DFT results

| Compound | Symmetry | Theory | Remark | Net moment [μB/atom] | measured |
|---|---|---|---|---|---|
| lacunar spinel GaV4S8 | F-43m, no. 216 | BEEF-vdW | - | 0.4 | saturation moment per atom = 0.062 μB |
| fluorite-type LaH2 | - | PBE | - | 0.0 | - |
| Na2Ti2As2O | I4/mmm, no. 139 | BLYP | in its own antiferromagnetic order | 0.0 | - |
| Co2TiGa | Fm-3m | BLYP | - | 0.3 | saturation moment per atom = 0.205 μB (L2_1) |
| copper iron selenide CuFeSe2 | P-42m, no. 111 | r²SCAN | in its own antiferromagnetic order | 0.0 | - |
| pyrite-type NiS2 | Pa-3 | r²SCAN-L | in its own antiferromagnetic order | 0.0 | - |
| NiPS3 | C2/m | PBE+D3 | D3 may have made this false; in its own antiferromagnetic order | 0.0 | - |
| hcp Co | P63/mmc, no. 194 | HSEsol | - | 1.9 | saturation moment per atom = 1.72 μB (extrapolated to 0 K) |
| barium iridium oxide BaIrO3 | Pm-3m, no. 221 | r²SCAN+D3 | in its own antiferromagnetic order | 0.0 | BaIrO3 (C2/m): net moment = 0.006 μB/atom (a weak ferromagnet's, saturated only at 20 T, at 5 K) |
| CaFe4Sb12 skutterudite | - | vdW-DF2 | in its own antiferromagnetic order | 0.0 | - |
| gillespite I (BaFeSi4O10) | - | r²SCAN+D3 | D3 may have made this false; in its own antiferromagnetic order | 0.0 | - |
| perovskite RbMnF3 | Pm-3m, no. 221 | r²SCAN+rVV10 | in its own antiferromagnetic order | 0.0 | - |
| rocksalt CeN | - | rVV10 | - | 0.3 | - |
| UO | Fm-3m | r²SCAN+D4 | - | 1.1 | - |
| iron chromium oxide FeCr2O4 | Fd-3m, no. 227 | PBEsol | - | 0.1 | saturation moment per atom = 0.11 μB (spinel) |
| CdCl2-type FeCl2 | - | LAK | in its own antiferromagnetic order | 0.0 | saturation moment per atom = 1.467 μB (single crystal, in a saturating field, 4.2 K, saturation magnetisation above the metamagnetic transition) |
| Heusler Ru2MnGa | Fm-3m, no. 225 | OFR2 | in its own antiferromagnetic order | 0.0 | - |
| Sr | Fm-3m, no. 225 | PBE+D3 | - | 0.0 | - |
| Heusler Co2TiSn | - | PBEsol | - | 0.5 | saturation moment per atom = 0.5 μB (L2_1 Heusler) |
| NiSO4·H2O | C2/c, no. 15 | PBE | in its own antiferromagnetic order | 0.0 | - |
| Heusler Ru2VSi | - | RPBE | in its own antiferromagnetic order | 0.0 | - |
| BaY2CuO5 | Pnma | r²SCAN+U | in its own antiferromagnetic order | 0.0 | - |
| β-NaFeO2 | - | vdW-DF-cx | in its own antiferromagnetic order | 0.0 | NaFeO2 (R-3m): saturation moment per atom = 1.25 μB (in a saturating field, pulsed-field magnetization to 25 T) |
| CsCl-type ScIr | - | SCAN | - | 0.0 | - |
| C14 TiCr2 | P63/mmc, no. 194 | LAK | in its own antiferromagnetic order | 0.0 | - |
| europium sulfide Eu3S4 | I-43d, no. 220 | PBE0 | in its own antiferromagnetic order | 0.0 | - |
| La3Si2 | P4/mbm | HSE06 | - | 0.2 | - |
| rutile CrO2 | P42/mnm, no. 136 | HSEsol | - | 0.7 | saturation moment per atom = 0.677 μB |
| Y3Fe5O12 | Ia-3d | r²SCAN+rVV10 | - | 0.2 | saturation moment per atom = 0.248 μB (garnet, spontaneous moment extrapolated to 0 K) |
| zincblende CuF | - | PBE | - | 0.0 | - |
| C15 LaRu2 | - | r²SCAN0 | - | 0.7 | - |
| CrCl2 | Pnnm | r²SCAN+D3 | D3 may have made this false; in its own antiferromagnetic order | 0.0 | - |